Simulation summary

Within r²SCAN+D3(BJ), AlBAs₂ (R3m) is found to have a shear modulus (Hill average) of 65.73 GPa, a Young's modulus (Hill average) of 159.8 GPa, an elastic constant C11 of 175.3 GPa, an elastic constant C12 of 41.74 GPa and an elastic constant C13 of 43.75 GPa.
cubic GeTe (Fm-3m) was studied in GGA-PBE, where its shear modulus (Hill average) equals 41.72 GPa, its Young's modulus (Hill average) equals 97.72 GPa, its energy relative to the R3m structure equals 19.64 meV/atom, its Poisson's ratio (Hill average) equals 0.171 and its longitudinal speed of sound in a polycrystal equals 4.131 km/s. In the lab, GeTe (R3m) shows a shear modulus of 20 GPa (resonant ultrasound spectroscopy at room temperature) and a longitudinal speed of sound of 2.98 km/s (polycrystal, 300 K, resonant ultrasound). In the lab, GeTe (rhombohedral, R3m) shows a Young's modulus of 58.5 GPa (ceramic, 300 K, derived from ultrasonic sound velocities) and a Poisson's ratio of 0.25 (ceramic, 300 K, derived from ultrasonic sound velocities).